Experimentally, BaAg2As2 (I4/mmm) has a volume of 23.02 Å³/atom (295 K, diffraction). According to PET-MAD-S 1.6 (machine-learned potential), tetragonal BaAg2As2 (No. 139) has a mean atomic volume of 23.5 Å³/atom.
Experimentally, C (Fd-3m) has a band gap of 5.47 eV (diamond, undoped). According to PBE0, diamond (carbon) has a calculated largest gap near E_F of 6.071 eV and a calculated gap between the highest occupied and lowest unoccupied levels of 6.071 eV.
According to LDA, Zn on the Ga site (ZnGa) in rhombohedral GaP (gallium phosphide) (No. 160) (doped at 1 in 16, biaxially strained by +1.6% in the (111) plane) has a substitution energy of 0.82 eV.
At the SevenNet-0 (machine-learned potential) level, the (110) surface of cubic ThS (thorium monosulfide) (No. 225) (6.0 Å slab) shows a surface energy γ of 0.88 J/m2.
According to r²SCAN+D3(BJ), a sheet of 2H-WSSe (No. 186) (N = 2 layers) (remark: doubtful) has an E_vac − E_CBM of 3.43 eV.
According to GLLB-SC, trigonal MgCd2Zn3Se6 (No. 157) has a hole eff. mass (directional harmonic avg.) of 0.382 m₀.
At the PBE level, the (111) surface of CoCu3 (Pm-3m) (6.1 Å film) shows a vacuum work function of 4.82 eV.
At the PBE level, the (010) surface of orthorhombic CoNiAs2 (No. 58) (12.5 Å slab) shows an average nearest-neighbour interatomic distance of 2.349 Å, a height difference between the highest and lowest nuclei in the film of 11.20 Å and a separation of the closest pair of atoms of 2.298 Å.
According to PBE, Cd5Se4Te (I-4m2) has a unit-cell parameter a of 4.452 Å, a c-axis lattice parameter of 31.31 Å, a density of 5.380 g/cm^3, an average nearest-neighbour interatomic distance of 2.709 Å and a separation of the closest pair of atoms of 2.694 Å.
According to LDA, a sheet of trigonal InGaSeTe (No. 156) (1-layer) has an energy of cleavage of 0.05 J/m2.
At the rev-vdW-DF2 level, Ta on the Th site (TaTh) in cubic ThSc3As4 (No. 221) (1/4 substitution) shows a D(E) averaged from about 0.4 eV below to about 0.4 eV above E_F of 0.307 states/eV per atom.
When bulk SiC (3C, zincblende, F-43m) is measured, the band gap is 2.4 eV (298 K). At the PBE level, the (110) surface of 3C-silicon carbide (hydrogen-terminated film, 10.8 Å thick) shows a calculated energy gap of 1.81 eV.
According to PET-OMat-S (machine-learned potential), tetragonal RbNaClI (No. 99) has a mean atomic volume of 39.5 Å³/atom.
At the LDA level, a sheet of monoclinic TaMoSe4 (No. 8) (N = 3 layers) shows a vacuum work function of 5.83 eV.
At the PBEsol level, tetragonal BaPbTi2O6 (No. 107) shows a formation energy per atom of -2.80 eV per atom.
According to PBE+D3, the (100) surface of CrB-type SrSi (Cmcm) (4.8 Å film) (remark: doubtful: it includes the strain energy of another functional's geometry) has a surface energy γ of 0.96 J/m2.